First-principles data

Calculations on Cs2O6IBr [Cm] (-1% biaxial strain in the (001) plane) with DFT-PBEsol yield an atomic volume of 19 Å³/atom.

With DFT-PBEsol, we obtain for B1 AlN (pressure: 10 GPa) an atomic volume of 8 Å³/atom. In experiments on AlN (P63mc) at ambient pressure, the volume is 10.43 Å³/atom (diffraction).

Calculations on monoclinic Ge2Sn3SiN8 [Pm] (-0.75% biaxial strain parallel to (100)) with DFT-PBE yield an atomic volume of 14 Å³/atom.

Calculations on R8 Si [R-3] (at 5 GPa) with DFT-PBE yield an atomic volume of 17 Å³/atom. Measurements on Si (Fd-3m) at ambient pressure find a volume of 20.02 Å³/atom (298 K, diffraction).

Calculations on tetragonal ZnSbAsO [P4/nmm] (pressure: 3 GPa) with DFT-PBEsol yield an atomic volume of 16 Å³/atom.

With DFT-PBE, we obtain for orthorhombic Ti3TaSi2Ge2 [Pmmm] an atomic volume of 16 Å³/atom.

With DFT (LDA), we obtain for tetragonal InYF6 [P4/mmm] an atomic volume of 18 Å³/atom.

With DFT-PBEsol, we obtain for Cs2LiInCl6 [P4/mmm] (-1.6% biaxial strain in the (001) plane) an atomic volume of 27 Å³/atom. Experimentally, unstrained Cs2LiInCl6 (R-3m) has a volume of 28.02 Å³/atom (diffraction).

Calculations on B-Ta2O5 (pressure: 6 GPa) with vdW-DF-cx yield an atomic volume of 11 Å³/atom. In the lab, Ta2O5 (Pmmm) at ambient pressure shows a volume of 12.73 Å³/atom (diffraction).

With RPBE, we obtain for tetragonal CdMgGe2P4 [I-4] (+2.4% biaxial strain parallel to (001)) an atomic volume of 24 Å³/atom.

With DFT-PBEsol, we obtain for HfTiV2O8 [Pm] (+0.8% biaxial strain in the (010) plane) an atomic volume of 17 Å³/atom.

Calculations on SnGe9Si6 [P3m1] (+0.5% uniaxial strain along [0001]) with DFT-PBE yield an atomic volume of 23 Å³/atom.

With DFT-PBE, we obtain for Ti3V2Si3 [P63/mcm] an atomic volume of 14 Å³/atom.

With DFT-PBEsol, we obtain for tetragonal GeBi2Se2Te2 [I-4m2] an atomic volume of 29 Å³/atom.

With DFT (LDA), we obtain for cubic GaRbO2 [Fd-3m] (+1% biaxial strain parallel to (001)) an atomic volume of 18 Å³/atom.

Calculations on SiO2 [P6422] (-0.8% biaxial strain in the (0001) plane) with DFT-r2SCAN yield an atomic volume of 14 Å³/atom. When unstrained SiO2 (P6222) is measured, the volume is 13.23 Å³/atom (diffraction).